According to revPBE, DyAs (space group Fm-3m) has a volume of 25 Å3/atom. As measured, it has a volume of 24.14 Å³/atom (diffraction).
At the DFT-r2SCAN level, Br$_{2}$LaS$_{2}$Sb (space group P2$_{1}$/c, no. 14) shows a formation energy from the elements of -1.5 eV per atom.
At the B3LYP level, Sr2YNbO6 (space group P21/c) shows a formation energy from the elements of -3.4 eV per atom.
At the HSE06+D3 level, O$_{18}$Pb$_{2}$Se$_{5}$V$_{3}$ (space group Pnma, no. 62) shows a volume of 14 Å3/atom. When it is measured, the volume is 14.74 Å³/atom (293 K, diffraction).
According to OFR2, Co3S4 (space group Fd-3m) has a spin magnetic moment of Co of 1.45 Bohr magnetons.
According to DFT-PBE, rock-salt MgO has a volume of 10 Å3/atom. When it is measured, the volume is 9.34 Å³/atom (300 K, diffraction).
At the BEEF-vdW level, W (space group Im-3m) shows a volume of 16 Å3/atom. Measurements on W (Im-3m) find a volume of 15.85 Å³/atom (diffraction).
According to revPBE, BFe$_{14}$Y$_{2}$ (space group P4$_{2}$/mnm, no. 136) has a lattice constant a of 8.785 Å and a lattice parameter c of 12.010 Å. As measured, it has a = 8.76, c = 12 Å.
According to DFT-PBE, CsCl-type LuPd (space group Pm$\bar{3}$m, no. 221) has a net magnetization of 0.0 μB per atom.
According to PBE+D3, Reuss's bound, as under hydrostatic pressure, Ca$_{2}$CuO$_{3}$ (space group Immm, no. 71) has an incompressibility of 114 GPa.
According to r2SCAN+rVV10, IrAs3 (space group Im-3) has a modulus of elasticity in shear (isotropic) of 98.3 GPa, an orientation-averaged Young's modulus of 241 GPa, an isotropic transverse contraction ratio of 0.228, an elastic constant C$_{11}$ of 291 GPa, an elastic constant C$_{12}$ of 76.1 GPa and an elastic constant C$_{13}$ of 76.1 GPa.
At the PBE+D3 level, B$_{2}$CNi$_{2}$Y (space group I4/mmm, no. 139) shows an incompressibility of 195 GPa. Measurements on it find a bulk modulus of 201.6 GPa (single crystal, 77 K, from ultrasonic single-crystal elastic constants).
According to DFT (LDA), chalcopyrite As$_{2}$CdGe has a modulus of elasticity in shear (isotropic) of 31.1 GPa, an orientation-averaged Young's modulus of 80.5 GPa, an isotropic transverse contraction ratio of 0.295, an elastic constant C$_{11}$ of 95.5 GPa, an elastic constant C$_{12}$ of 51.8 GPa and an elastic constant C$_{13}$ of 52.3 GPa. In the lab, it shows a shear modulus of 28 GPa, a Young's modulus of 74 GPa, a Poisson's ratio of 0.32, a C11 of 98 GPa (single crystal), a C12 of 60.5 GPa (single crystal) and a C13 of 59.7 GPa (tetragonal, single crystal, 298 K).
According to DFT-PBE, rhombohedral AgO$_{3}$Ta (space group R3c, no. 161) has a formation energy from the elements of -2.0 eV per atom.
According to vdW-DF-cx, δ′-Al$_{3}$Li has a formation energy from the elements of -0.1 eV per atom.
At the RPBE level, zinc-blende InP (space group F-43m) shows a formation energy from the elements of -0.2 eV per atom. Experimentally, it has a formation enthalpy of -22.3 kcal/mol (298 K).
At the DFT-PBE level, AgCd$_{2}$GaS$_{4}$ (space group Pmn2$_{1}$, no. 31) shows a lattice constant a of 8.233 Å, a cell length b of 7.001 Å and a lattice parameter c of 6.688 Å. Experimentally, AgCd2GaS4 (Pmn21) has a = 8.139, b = 6.939, c = 6.601 Å (on the paper's own axes).
According to DFT-r2SCAN, Ru$_{2}$Si$_{2}$U (space group I4/mmm, no. 139) has a volume of 17 Å3/atom. When it is measured, the volume is 16.32 Å³/atom (diffraction).
At the revTPSS level, Ba$_{2}$InSe$_{5}$Y (space group Cmc2$_{1}$, no. 36) shows a lattice constant a of 4.286 Å, a cell length b of 18.839 Å and a lattice parameter c of 13.327 Å. Experimentally, it has a = 4.252, b = 18.74, c = 13.271 Å (153 K, diffraction, on the paper's own axes).
At the HSEsol level, cubic Cl$_{3}$CsPb (space group Pm$\bar{3}$m, no. 221) shows a volume of 36 Å3/atom. In experiments on Cl3CsPb (Pm-3m), the volume is 35.22 Å³/atom (diffraction).
At the rVV10 level, GeMnP$_{2}$ (space group I$\bar{4}$2d, no. 122) (remark: in its own antiferromagnetic order) shows a net magnetization of 0.0 μB per atom.
At the r2SCANh level, zircon LuO$_{4}$V (remark: the highest polar mode's) shows a Γ-point TO mode frequency of 837 cm-1.
According to DFT-r2SCAN, double perovskite BiCl$_{6}$Cs$_{2}$Na has a formation energy from the elements of -1.9 eV per atom.
At the r2SCAN+D3 level, γ-CsI$_{3}$Pb (space group Pnma, no. 62) shows a lattice constant a of 9.045 Å, a cell length b of 12.483 Å and a lattice parameter c of 8.396 Å. Experimentally, CsI3Pb (Pnma) has a = 10.455, b = 4.801, c = 17.773 Å (powder X-ray diffraction, on the paper's own axes).